Simulation summary

Compound & Symmetry & System & Functional & Result & observed \\
\hline
HgGeSbBi & R3m & - & LDA & formation enthalpy 0.2 eV atom⁻¹ & - \\
B2 YZn & Pm-3m & (111) in-plane biaxial strain of +2% & PBE & volume per atom 24 Å3/atom & unstrained YZn (Pm-3m): volume = 22.56 Å³/atom (diffraction) \\